compound  symmetry  case  method  remark  result  experimental value
BaCaSi  Pnma  -  an independent-particle absorption spectrum (r2SCAN, shifted to HSE06's gap)  -  calculated blueshift of the optical absorption onset from the electronic band gap 0.03 eV  -
BaGa$_{2}$GeS$_{6}$  P1  -  an independent-particle absorption spectrum (r2SCAN, shifted to HSE06's gap)  -  calculated blueshift of the optical absorption onset from the electronic band gap 0.14 eV; optical anisotropy Δn (589 nm) 0.061; real part of the complex refractive index at 589 nm 2.41  -
tetragonal Sr$_{2}$MgWO$_{6}$  -  gap: G0W0, wavelength: 365, thickness: 500  an independent-particle absorption spectrum (r2SCAN, shifted to G0W0's gap)  -  calculated blueshift of the optical absorption onset from the electronic band gap 0.21 eV; real part of the complex refractive index at 365 nm 2.13; optical anisotropy Δn (365 nm) 0.007  -
Ag$_{2}$SnSeS$_{2}$  Cmc2$_{1}$  gap: HSE06, wavelength: 589, thickness: 500  an independent-particle absorption spectrum (r2SCAN, shifted to HSE06's gap)  -  calculated blueshift of the optical absorption onset from the electronic band gap 0.03 eV; real part of the complex refractive index at 589 nm 2.95; optical anisotropy Δn (589 nm) 0.241  -
Y$_{2}$Te$_{4}$O$_{11}$  C2/c  gap: HSE06, wavelength: 589, thickness: 500  an independent-particle absorption spectrum (r2SCAN, shifted to HSE06's gap)  -  calculated blueshift of the optical absorption onset from the electronic band gap 0.12 eV; real part of the complex refractive index at 589 nm 2.11; optical anisotropy Δn (589 nm) 0.256  -
Sn$_{4}$GeTe$_{4}$Se  R3m  gap: own, wavelength: 589, thickness: 500  DFT-r2SCAN  -  calculated blueshift of the optical absorption onset from the electronic band gap 0.27 eV; calculated Kane energy E$_{P}$ of the lowest direct interband transition 1.11 eV; real part of the complex refractive index at 589 nm 6.00; optical anisotropy Δn (589 nm) 0.348  -
Bi$_{2}$(SO$_{4}$)$_{3}$  R$\bar{3}$  -  an independent-particle absorption spectrum (r2SCAN, shifted to HSE06's gap)  -  calculated blueshift of the optical absorption onset from the electronic band gap 0.07 eV; optical anisotropy Δn (589 nm) 0.013; real part of the complex refractive index at 589 nm 1.69  -
BaNd2S4  Pnma  -  an independent-particle absorption spectrum (r2SCAN, shifted to HSE06's gap)  4f levels left out  calculated blueshift of the optical absorption onset from the electronic band gap 0.63 eV; optical anisotropy Δn (589 nm) 0.026; real part of the complex refractive index at 589 nm 2.54  -
NaLuO$_{2}$  R$\bar{3}$m  gap: own, wavelength: 589, thickness: 500  DFT-r2SCAN  -  calculated blueshift of the optical absorption onset from the electronic band gap 0.03 eV; calculated Kane energy E$_{P}$ of the lowest direct interband transition 4.18 eV; real part of the complex refractive index at 589 nm 1.87; optical anisotropy Δn (589 nm) 0.098  -
Sc$_{3}$Al$_{5}$O$_{12}$  Ia$\bar{3}$d  gap: G0W0, wavelength: 193, thickness: 500  an independent-particle absorption spectrum (r2SCAN, shifted to G0W0's gap)  -  calculated blueshift of the optical absorption onset from the electronic band gap 0.35 eV; real part of the complex refractive index at 193 nm 2.02; optical anisotropy Δn (193 nm) 0.000  -
calcite-type InBO$_{3}$  -  gap: HSE06, wavelength: 589, thickness: 500  an independent-particle absorption spectrum (r2SCAN, shifted to HSE06's gap)  -  calculated blueshift of the optical absorption onset from the electronic band gap 0.53 eV; real part of the complex refractive index at 589 nm 1.81; optical anisotropy Δn (589 nm) 0.082  refractive index = 1.8782 (at 589.3 nm, in the basal plane, minimum-deviation prism)
α-samarium metaborate  -  gap: HSE06, wavelength: 589, thickness: 500  an independent-particle absorption spectrum (r2SCAN, shifted to HSE06's gap)  4f levels left out  calculated blueshift of the optical absorption onset from the electronic band gap 0.21 eV; real part of the complex refractive index at 589 nm 1.75; optical anisotropy Δn (589 nm) 0.069  -
Ba$_{3}$Hf$_{2}$O$_{7}$  I4/mmm  gap: HSE06, wavelength: 589, thickness: 500  an independent-particle absorption spectrum (r2SCAN, shifted to HSE06's gap)  -  calculated blueshift of the optical absorption onset from the electronic band gap 0.15 eV; real part of the complex refractive index at 589 nm 2.02; optical anisotropy Δn (589 nm) 0.025  -
Cu$_{2}$MgSnTe$_{4}$  I$\bar{4}$2m  -  an independent-particle absorption spectrum (r2SCAN+rVV10, shifted to HSE06's gap)  -  calculated blueshift of the optical absorption onset from the electronic band gap 0.03 eV; optical anisotropy Δn (589 nm) 0.298; real part of the complex refractive index at 589 nm 2.87  -
BiCuP2Se6  R-3  gap: HSE06, wavelength: 589, thickness: 500  an independent-particle absorption spectrum (r2SCAN+rVV10, shifted to HSE06's gap)  -  calculated blueshift of the optical absorption onset from the electronic band gap 0.29 eV; real part of the complex refractive index at 589 nm 3.56; optical anisotropy Δn (589 nm) 0.697  -
MgGeP2  I-42d  -  an independent-particle absorption spectrum (r2SCAN+rVV10, shifted to HSE06's gap)  -  calculated blueshift of the optical absorption onset from the electronic band gap 0.75 eV; optical anisotropy Δn (589 nm) 0.084; real part of the complex refractive index at 589 nm 3.20  -
MgZn4S5  P3m1  -  an independent-particle absorption spectrum (r2SCAN, shifted to HSE06's gap)  -  calculated blueshift of the optical absorption onset from the electronic band gap 0.07 eV; optical anisotropy Δn (589 nm) 0.008; real part of the complex refractive index at 589 nm 2.30  -
wurtzite-stannite ZnCu$_{2}$GeS$_{4}$  Pmn2$_{1}$, #31  -  an independent-particle absorption spectrum (r2SCAN+rVV10, shifted to HSE06's gap)  -  calculated blueshift of the optical absorption onset from the electronic band gap 0.17 eV; optical anisotropy Δn (589 nm) 0.278; real part of the complex refractive index at 589 nm 2.96  ZnCu2GeS4 (I-4): refractive index = 2.65 (at 886 nm, variable-angle spectroscopic ellipsometry)
CaSiP$_{2}$  I$\bar{4}$2d  -  an independent-particle absorption spectrum (r2SCAN, shifted to HSE06's gap)  -  calculated blueshift of the optical absorption onset from the electronic band gap 0.80 eV; optical anisotropy Δn (589 nm) 0.204; real part of the complex refractive index at 589 nm 3.24  -
ordered Ge$_{0.25}$Si$_{0.75}$  I$\bar{4}$2d  -  an independent-particle absorption spectrum (r2SCAN, shifted to G0W0's gap)  -  calculated blueshift of the optical absorption onset from the electronic band gap 1.50 eV; optical anisotropy Δn (589 nm) 0.004; real part of the complex refractive index at 589 nm 3.78  -
Ga2SbAs  I-42d  gap: HSE06, wavelength: 589, thickness: 500  an independent-particle absorption spectrum (r2SCAN, shifted to HSE06's gap)  -  calculated blueshift of the optical absorption onset from the electronic band gap 0.10 eV; real part of the complex refractive index at 589 nm 4.21; optical anisotropy Δn (589 nm) 0.020  -
CaSn$_{2}$O$_{3}$  Pnma  -  an independent-particle absorption spectrum (r2SCAN, shifted to HSE06's gap)  -  calculated blueshift of the optical absorption onset from the electronic band gap 0.33 eV; optical anisotropy Δn (589 nm) 0.137; real part of the complex refractive index at 589 nm 2.43  -
ordered Sc$_{0.5}$Ga$_{0.5}$N  Pmc2$_{1}$  gap: HSE06, wavelength: 589, thickness: 500  an independent-particle absorption spectrum (r2SCAN, shifted to HSE06's gap)  -  calculated blueshift of the optical absorption onset from the electronic band gap 0.19 eV; real part of the complex refractive index at 589 nm 2.44; optical anisotropy Δn (589 nm) 0.035  -
BaGa$_{2}$GeSe$_{6}$  P1  -  an independent-particle absorption spectrum (r2SCAN, shifted to HSE06's gap)  -  calculated blueshift of the optical absorption onset from the electronic band gap 0.09 eV; optical anisotropy Δn (589 nm) 0.109; real part of the complex refractive index at 589 nm 2.73  -